When the (001) surface of ε-CoSi (8.8 Å slab) is calculated with optB86b-vdW, the theoretical band gap is 0.00 eV.

We ran DFT (PBEsol) on the (100) surface of NiRuSi2 (space group P2_1) (9.1 Å slab) and found that its mean nearest-neighbour distance is 2.335 Å, its distance between the top and bottom atomic planes of the slab is 8.063 Å and its shortest interatomic distance d_min is 2.296 Å.

When GaIn3Se2Te2 (space group C2) is calculated with DFT (PBEsol), the formation enthalpy is -0.34 eV/atom.

As measured, InSe (P63/mmc) has a band gap of 1.34 eV (as the energy of the lowest free exciton, at 17 K, by optical absorption, on a single crystal). When a two-dimensional crystal of β-InSe (number of layers: 2) is calculated with revTPSS, the theoretical smallest valence-to-conduction band gap at the same k-point is 1.278 eV.

When ordered Bi2Te1.5Se1.5 (space group R-3m) is calculated with PBE+D3(BJ), the average volume per atom is 30.8 Å3/atom.

When a sheet of In10AlGaTe12 is calculated with DFT-LDA (remark: doubtful), the ionization potential is 5.56 eV.

In experiments on MnNiO3 (R-3), the ordered moment is 2.2 μB (for Mn, neutron diffraction). We ran r2SCAN meta-GGA on ilmenite-type MnNiO3 (space group R-3) (remark: not the ground state) and found that its largest single-site spin moment (m_max) is 3.022 μ_B.

We ran PET-OMAD-S (machine-learned potential) on C3HfTa2 (space group Immm) and found that its average volume per atom is 11.3 Å3/atom.

When ordered PdSn0.5Ge0.5 (space group Pmn2_1) is calculated with DFT-LDA, the average volume per atom is 17.0 Å3/atom.

When the (001) surface of FeSi-type RuSi (space group P213) (7.0 Å film) is calculated with DFT (PBEsol), the mean nearest-neighbour distance is 2.412 Å, the distance between the top and bottom atomic planes of the slab is 5.434 Å and the shortest interatomic distance d_min is 2.402 Å.

We ran DFT (PBE) on ordered Mg0.75Cd0.25S (space group Pm-3m) and found that its theoretical band gap is 0.47 eV.

We ran PET-MAD-S 1.6 (machine-learned potential) on the (11-20) surface of AsGa2N (space group R3m) (3.6 Å slab) and found that its surface formation energy is 0.22 J m⁻².

When AlInO3 (space group Cm) is calculated with DFT (PBEsol), the formation enthalpy is -2.25 eV/atom.

We ran PBE+D3(BJ) on the neutral Se(i) defect in ordered AlSe0.75S0.25 (space group P3m1) (32-atom simulation cell, with respect to the elemental phases) and found that its ΔEf is -0.30 eV.

We ran DFT-LDA on the (100) surface of beta-AlGaO3 (space group C2/m) (6.0 Å slab) and found that its ionization potential is 7.53 eV.

When the Zn(Au) defect in AuPd (space group R-3m) (substitution level 1/16) is calculated with DFT-LDA, the mean density of states in a window of roughly ±0.4 eV centred on EF is 0.594 states/eV per atom.

We ran DFT (PBE) on C2SiTi (space group P6_3mc) and found that its average volume per atom is 11.8 Å3/atom.

We ran r2SCAN meta-GGA on Co2NiRuSi8 (space group Pmm2) (remark: doubtful: the cell and its end members may not have kept one structure) and found that its ΔH_mix relative to CoNiSi4 (Pmmn) and CoRuSi4 (Pmmn) is 17.86 meV per atom.

We ran r2SCAN meta-GGA on a neutral Ti vacancy in HfTiNb2N4 (space group Pmm2) (32-atom cell) and found that its mean density of states in a window of roughly ±0.4 eV centred on EF is 0.360 states/eV per atom.

When the (11-20) surface of Al3As2P (space group P3m1) (4.0 Å slab) is calculated with r2SCAN+D3(BJ) (remark: doubtful: it includes the strain energy of another functional's geometry), the surface formation energy is 0.85 J m⁻².

When the (010) surface of GeHfN2O (space group Cc) (6.2 Å slab) is calculated with TPSS (remark: doubtful: it includes the strain energy of another functional's geometry), the surface formation energy is 1.37 J m⁻².

We ran PET-OMAD-S (machine-learned potential) on a sheet of TaPt3S8 (remark: doubtful: the cell and its end members may not have kept one structure) and found that its mixing energy relative to isostructural TaS2 and PtS2 sheets is 81.74 meV per atom.

We ran WC on GeO8Sn2Zr (space group Pm) and found that its hole conductivity effective mass (directional harmonic mean) is 1.608 m0.

We ran PBE+D3(BJ) on a two-dimensional crystal of SSeSn (space group P1) (layer number N = 1) and found that its hole conductivity effective mass (directional harmonic mean) is 0.470 m0.

We ran GFN1-xTB (tight binding) on ordered Sn0.2Si0.8C (space group R3m) and found that its theoretical largest spacing between adjacent energy levels near the Fermi level is 1.826 eV and its theoretical E_gap (HOMO-LUMO) is 1.826 eV.

We ran DFT (PBEsol) on the neutral V(Te) defect (next to 2 Pb and 4 Sn) in PbSnTe2 (space group Cmmm) (-1% equibiaxial strain in (110) ∥ cubic {100}, supercell size: 32 atoms) and found that its mean outward relaxation of the nearest neighbours around the defect is -0.118 Å and its maximum host-atom displacement Δr_max is 0.267 Å.

We ran PBE+D4 on the (11-20) surface of BaMg2P2 (space group P-3m1) (8.8 Å film) (remark: doubtful: it includes the strain energy of another functional's geometry) and found that its surface formation energy is 0.88 J m⁻².

When O2Si (amorphous) is measured, the ionisation energy is 9.4 eV. We ran PBE+D3(BJ) on the (10-10) surface of alpha-quartz O2Si (7.1 Å slab) (remark: doubtful: the cell's symmetry or starting geometry may have kept it from a lower structure) and found that its ionization potential is 7.37 eV.

We ran DFT (PBE) on the (001) surface of AgAs2 (space group Pnnm) (4.5 Å slab) and found that its surface formation energy is 0.60 J m⁻².

We ran DFT-LDA on a two-dimensional crystal of ReS4V and found that its electron affinity (EA) is 4.49 eV.

As measured, AlP (F-43m) has a band gap of 2.45 eV (300 K, indirect absorption edge). When zincblende AlP is calculated with mBJ, the theoretical band gap is 2.45 eV.

When the (11-20) surface of AlCInO (space group P3m1) (3.5 Å slab) is calculated with DFT (PBEsol), the electron affinity (EA) is 4.24 eV.